Simulation summary

Calculations on a (110)-oriented surface of monoclinic W3Mo4 [C2/m, monoclinic] (12.9-Å-thick slab) with r²SCAN (remark: doubtful: it includes the strain energy of another functional's geometry) yield a surface formation energy of 3.4 J/m^2.

Calculations on Zr substituting for Ti in 1T-TiSe2 [P-3m1] (1 in 9) with optB88-vdW yield a DOS within ~0.4 eV of EF of 0.339 states/eV per atom.

Calculations on tetragonal TaNbC2 [P4/mmm, tetragonal] with LDA yield an elastic constant C13 of 108.5 GPa, an elastic constant C33 of 845.9 GPa and an elastic constant C44 of 200.1 GPa.

Calculations on orthorhombic CdMgSSe [Pmm2, orthorhombic] with PBE yield a calculated Eg of 1.6 eV.

With PBEsol, we obtain for a (001)-oriented surface of rock salt RbCl [Fm-3m, cubic] (9.8-Å-thick slab) an electron affinity χ of 1.2 eV. In experiments on RbCl (Fm-3m), the electron affinity is 0.5 eV (film, photoelectric yield with synchrotron radiation).

Calculations on a neutral As vacancy in Ga3Al2As2Sb3 [Cm] (30-atom cell) with PBEsol yield a mean outward relaxation of the nearest neighbours around the defect of -0.263 Å and a maximum host-atom displacement of 0.928 Å.

With PBE, we obtain for the Hg_Al defect (site 2 of 3) in rhombohedral InAl3O6 [R3, rhombohedral] (1 of 12 replaced) an a of 5.070 Å, a unit-cell parameter c of 13.49 Å, a ⟨d⟩ from the doped site to its 6 NNs of 2.264 Å and a change in cell volume per atom of 2.890 %.

Calculations on monoclinic In2Sc3AlN6 [Cm, monoclinic] with TPSS (remark: doubtful: it includes the strain energy of another functional's geometry) yield a formation energy from the elements of -1.1 eV per atom.